First-principles data

Ag5Pd (R32) by PET-MAD-S 1.6 (machine-learned potential) -> softest optical mode frequency at q = 0 (negative if unstable) 70.79 cm⁻¹
BeMg3TeS3 (R3m) by GAM -> me* 0.35 m_e
orthorhombic B5N3P2 (Imm2, orthorhombic) by PET-MAD-S 1.6 (machine-learned potential) (remark: without LO-TO splitting) -> highest optical phonon frequency at Γ 1056 cm⁻¹
rhombohedral TiWC2 (R3m, rhombohedral) by HSE06 -> volume 10.1 Å3/atom
tetragonal barium peroxide by r2SCAN -> volume 16.6 Å3/atom; vs experimental value: volume 16.33 Å³/atom (diffraction)
rock-salt zirconium monoxide (Fm-3m, cubic) by LAK -> calculated E_gap 0.00 eV
tetragonal HgPbS2 (P-4m2, tetragonal) by PBE0+SOC -> softest optical mode frequency at q = 0 (negative if unstable) 24.46 cm⁻¹
orthorhombic TiTe (titanium monotelluride) (Pnma, orthorhombic) by BEEF-vdW -> volume 21.7 Å3/atom; vs experimental value: TiTe (P63/mmc): volume 20.34 Å³/atom (diffraction)